DFT results

rock-salt NaF [Fm-3m], -2% biaxial strain in the (001) plane | HSE06@PBE | calculated bandgap 8.93 eV; vs expt.: unstrained NaF (Fm-3m): band gap 11.5 eV (approximate value)
Hg2BiCl [R3m], at 0.5 GPa | PBE+D4 | volume per atom 32.3 Å3/atom
monoclinic Ga4AlAs5 [Cm] | DFT-PBE | harmonic mean of the directional hole effective masses 0.076 m₀
cubic Ge2ZrTiO6 [Fm-3m] | DFT-PBE | ρ 4.919 g/cm³ | mean distance to the closest neighbouring atom 2.131 Å | unit-cell edge length a 8.008 Å | mean distance d_avg of the 12 nearest atoms from the Ge site 2.832 Å
orthorhombic Rb2CdSnIBr5 [Pmmm], on the lattice of Rb2PbSnIBr5 | DFT-PBEsol | DOS within ~0.2 eV of EF 0.017 states/eV per atom
TiSn3S7Se [P3m1] | PET-OMat-S+D3(BJ) (machine-learned potential) | heat of formation -0.71 eV atom⁻¹
hexagonal Mg3Pb [P63/mmc] | DFT-PBEsol | DOS within ~0.2 eV of EF 0.437 states/eV per atom
Ru7Ir3 [P-6m2] | SevenNet-0 (machine-learned potential) | stiffness matrix element C44 41.18 GPa | ν_VRH 0.433 | longitudinal acoustic velocity (polycrystalline average) 4.849 km/s | isotropic aggregate VS 1.663 km/s | θD^el 232.5 K
hexagonal MgFBr [P63/mmc], +1.2% uniaxial strain along [1-100] | optB88-vdW (remark: doubtful: the cell may not be fully relaxed) | calculated direct band gap 3.548 eV
monoclinic SrCo2Si2O8 [C2] | DFT-r2SCAN | magnetization M 0.61 μ_B/atom
CrNbS2Se2 [P3m1], on the lattice of CrVS2Se2 | DFT (LDA) (remark: doubtful) | DOS within ~0.2 eV of EF 0.535 states/eV per atom
BaGeF6 [R-3m] | MACE-MPA-0 (machine-learned potential) | softest optical mode frequency at q = 0 (negative if unstable) 27.40 1/cm
CuZnBiS4 [I-4], at 0.5 GPa | DFT-r2SCAN | volume per atom 22.4 Å3/atom
cubic Li3Ni2Ge3 [Pn-3m] | DFT-PBE | magnetization M 0.00 μ_B/atom
trigonal Hf4Sn2CN [P-3m1] | PET-OMat-S (machine-learned potential) | softest optical mode frequency at q = 0 (negative if unstable) 52.64 1/cm
3C-AlN | revPBE+D3(BJ) | volume per atom 10.2 Å3/atom; vs expt.: AlN (P63mc): volume 10.43 Å³/atom (diffraction)
rhombohedral In2NAs [R3m], -3% biaxial strain in the (11-20) plane | optB88-vdW | DOS within ~0.2 eV of EF 0.171 states/eV per atom
orthorhombic LaScInN3 [Imm2] | AM05 (remark: doubtful: it includes the strain energy of another functional's geometry) | heat of formation -0.91 eV atom⁻¹
La2O3 [P6/mmm], +2% biaxial strain in the (0001) plane | MACE-MPA-0 (machine-learned potential) | volume per atom 23.6 Å3/atom; vs expt.: unstrained La2O3 (Ia-3): volume 18.62 Å³/atom (diffraction)
rutile-type RuO2, +0.5% uniaxial strain along [001] | DFT-PBEsol | DOS within ~0.2 eV of EF 0.553 states/eV per atom | strain energy 0.329 meV atom⁻¹ | uniaxial stress (+ tensile, − compressive) 2.080 GPa
orthorhombic BaSrZr2O6 [Amm2] | DFT-PBEsol | volume per atom 14.4 Å3/atom
ZrSiC2 [P3m1] | DFT-PBEsol (remark: doubtful: the gap is so narrow that the bands may be inverted) | CBM effective mass 0.58 m₀
tetragonal AgScO2 [I41/amd] | r2SCAN0 | calculated bandgap 2.59 eV; vs expt.: AgScO2 (R-3m): optical gap 3.8 eV (powder, diffuse reflectance)
monoclinic Y2In3BN6 [Cm] | DFT-PBE | calculated bandgap 0.39 eV